Computed values

GaN, at 5 GPa by PBE0@PBE => theoretical bandgap energy 3.80 eV; vs expt.: GaN (hexagonal, P63mc) at ambient pressure: band gap = 3.45 eV
Ti2Ru4PtAl3 (R3m) by r2SCAN+rVV10 => mean density of states in a window of roughly ±0.2 eV centred on E_F 0.328 states/eV per atom
Ti2TaNbSi8 (Cm), -0.5% uniaxial strain along [001] by PBEsol => mean density of states in a window of roughly ±0.4 eV centred on E_F 0.400 states/eV per atom, energy difference ΔE with respect to the unstrained lattice 0.206 meV atom⁻¹, uniaxial stress (tension positive) -0.856 GPa
ZrSiC2 (P3m1, no. 156), under biaxial strain of +1.6% in the (0001) plane by HSE06@PBE => theoretical lowest direct bandgap 1.747 eV
Zn4As2S (P4/mmm) by PBEsol => theoretical bandgap energy 0.00 eV
high-temperature tetragonal NbPO5, under biaxial strain of -2% in the (001) plane by PBE => volume per atom 12.5 Å^3/atom; vs expt.: unstrained NbPO5 (P4/n): volume = 11.97 Å³/atom (diffraction)
YSc2GaN4 (R-3m), on the lattice of YSc2InN4 by MACE-MPA-0 (machine-learned potential) => elastic stiffness constant C44 53.56 GPa, Poisson's ratio ν_H in the Hill approximation 0.314, isotropic aggregate V_P 6.469 km/s, isotropic aggregate V_S 3.372 km/s, Debye temperature (elastic) 480.9 K
Sr2HfMnO6 (I4/m, no. 87) by r2SCAN (remark: doubtful: it includes the strain energy of another functional's geometry) => formation enthalpy -3.19 eV per atom
W2Mo2S5Se3 (Cm, no. 8) by LDA (remark: doubtful) => m_e* 0.54 m_0
MnNb2O6 (P42/mnm, no. 136), +0.8% [110] uniaxial strain by CHGNet 0.3.0 (machine-learned potential) => volume per atom 12.4 Å^3/atom; vs expt.: unstrained MnNb2O6 (Pbcn): volume = 11.73 Å³/atom (diffraction)
ZnCdSSe (Pm, no. 6), +2% [010] uniaxial strain by PBE => volume per atom 24.9 Å^3/atom
Ti4CrFe2Ir (R3m, no. 160) by SevenNet-0 (machine-learned potential) => Hill-averaged shear modulus G_H 35.55 GPa, VRH-averaged elastic modulus E 100.9 GPa, elastic stiffness constant C11 267.6 GPa, elastic stiffness constant C12 193.7 GPa, elastic stiffness constant C13 187.3 GPa, elastic stiffness constant C33 222.8 GPa
In2Ga2AlN5 (Imm2, no. 44), under biaxial strain of +2% in the (001) plane by HSE06@PBE => theoretical lowest direct bandgap 1.956 eV
Fe3CoPd4Ni4 (Pmm2), +1.6% biaxial strain in the (001) plane by EAM (force field) => volume per atom 12.7 Å^3/atom
Hf2GeO6 (I4/mmm, no. 139), at 8 GPa by PBE (remark: doubtful: the gap is so narrow that the bands may be crossed or inverted) => theoretical bandgap energy 0.08 eV
WTa3Se2Te6 (P3m1, no. 156) by LAK (remark: doubtful) => mean density of states in a window of roughly ±0.4 eV centred on E_F 0.559 states/eV per atom
GaAl2PAs2 (P3m1, no. 156), -1.5% [0001] uniaxial strain by r2SCAN => m_e* 0.34 m_0
MgZrIr6Si4 (P6/mmm, no. 191) by PET-OMat-S (machine-learned potential) => volume per atom 16.0 Å^3/atom
KCuZrS3 (Cmcm, no. 63), +2% biaxial (100) strain at constant perpendicular cell length by PBE (remark: doubtful) => m_e* 0.75 m_0
TaNb4N5 (Amm2) by MACE-MPA-0 (machine-learned potential) (remark: without LO-TO splitting) => top zone-centre optical mode 569 cm^-1
fluorite-type NiSi2 by SCAN => mean density of states in a window of roughly ±0.2 eV centred on E_F 0.275 states/eV per atom, mean Fermi speed 6.663 10⁵ m/s
HfSiGe2 (P3m1, no. 156) by MACE-MPA-0 (machine-learned potential) => volume per atom 23.9 Å^3/atom
HfZrO4 (Pban) by LDA => m_e* 0.80 m_0
NiPd (Pm-3m, no. 221) by PBE => magnetic moment 0.54 μ_B/atom